First-principles data

revTPSS gives scheelite-type CaMoO4 (I41/a) a single-crystal elastic constant C33 of 123 GPa, a single-crystal elastic constant C44 of 33.0 GPa and a single-crystal elastic constant C66 of 40.8 GPa. In experiments on it, the C33 is 126 GPa (single crystal, 293 K), the C44 is 36.9 GPa (single crystal, 293 K) and the C66 is 45.1 GPa (single crystal).

r2SCANh gives orthorhombic SrPbO3 a lattice parameter along the a axis of 5.978 Å, a b-axis lattice constant of 8.319 Å and a cell length c of 5.853 Å. Experiment gives it a = 5.952 Å (14 K, powder XRD, on the paper's own axes).